Crystal; Space group; Case; Functional; Result; experiment
Cs2CrGeCl6; I4/mmm; -; r2SCAN+U+rVV10; "density 3.66 g/cm³; energy above competing phases 69 meV/atom"; -
CsK(ClO4)2; R-3m; -; r2SCAN+rVV10; net moment 0.00 μB per atom; -
Cu4Na2S3; #162; -; r2SCAN+rVV10; "density 4.18 g/cm³; energy above competing phases 139 meV/atom; cohesive energy 3.61 eV/atom"; Cu4Na2S3 (Ag4K2S3 type, C2/m): density 4.45 g/cm³ (single crystal, directly measured density)
Co3Mn2; #139; -; DFT-r2SCAN; "largest atomic moment 3.30 μB; magnetisation 2.32 T; size of the spin polarisation at Fermi level 11 %; lead of parallel spins over the best other order 150 meV per magnetic atom"; -
TiFeI4; #164; -; r2SCAN+U+rVV10; "density 5.08 g/cm³; energy above competing phases 9 meV/atom"; -
CoUH; #63; -; DFT-r2SCAN; "largest atomic moment 1.56 μB; magnetisation 0.00 T; size of the spin polarisation at Fermi level 0.0 %"; -
SrCaCo2O5; Pmmm; -; DFT-r2SCAN; calculated band gap 0.48 eV; -
NiSi; P63/mmc; -; DFT-PBE; energy of formation -0.41 eV per atom; NiSi (Pnma): formation enthalpy -86.3 kJ/mol, or -0.447 eV/atom
spinel V2LiO4; -; double counting: following, kelvin: 600; PBEsol+DMFT at 600 K; magnetic ions' share of the states at the poorer edge of the gap by DMFT, taken as 0 if there is no gap or a wide band sets it 0.0 %; -
Al2InNaS4; #124; gap: HSE06, wavelength: 589, thickness: 500; r2SCAN with independent particles and HSE06's gap, at long wavelengths; "long-wave refractive index by independent particles 2.75; long-wave birefringence by independent particles 1.006"; -
neodymium dioxide; #205; -; DFT-PBE; energy of formation -2.40 eV per atom; -
Y3Th2P4; R-3m; -; r2SCAN+rVV10; energy of formation -1.53 eV per atom; -
AlIr4RhSc2B2; #127; -; DFT-r2SCAN; calculated band gap 0.00 eV; -
Mn3Ba2As4; #11; -; DFT-r2SCAN; "density 5.54 g/cm³; energy above competing phases 2 meV/atom; cohesive energy 3.79 eV/atom; states at Fermi level 0.00 per eV per atom"; -
LiTa2C3; C2/m; -; DFT-r2SCAN; density of C p states at the Fermi level 0.289 per eV per atom of any kind; -
MnLi2Br4; #65; -; r2SCAN+U; energy of formation -1.54 eV per atom; -
sodium niobium oxide; #63; -; DFT-PBE; calculated band gap 2.40 eV; NaNbO3 (orthorhombic perovskite, Pbcm): band gap 3.45 eV
Bi3Ba4KO; #140; -; DFT-HSE06; net moment 0.00 μB per atom; -
Cu2MgLa2; #127; -; DFT-PBE; volume 24.9 Å³ per atom; volume 24.86 Å³/atom (diffraction)
PtCdF6; #148; -; r2SCAN+rVV10; "shear modulus 17 GPa; Young's modulus 46 GPa"; -
CsCl-type MgLa; -; -; DFT-r2SCAN; volume 31.5 Å³ per atom; volume 31.05 Å³/atom (diffraction)
KB3O4F2; P21; -; DFT-PBE; "density 1.80 g/cm³; cohesive energy 6.05 eV/atom"; -
RbVF6; R-3; no spin; DFT-r2SCAN; volume 23.5 Å³ per atom; -
ordered W0.5Mo0.5O3; #160; -; DFT-r2SCAN; "density 5.54 g/cm³; cohesive energy 6.00 eV/atom"; -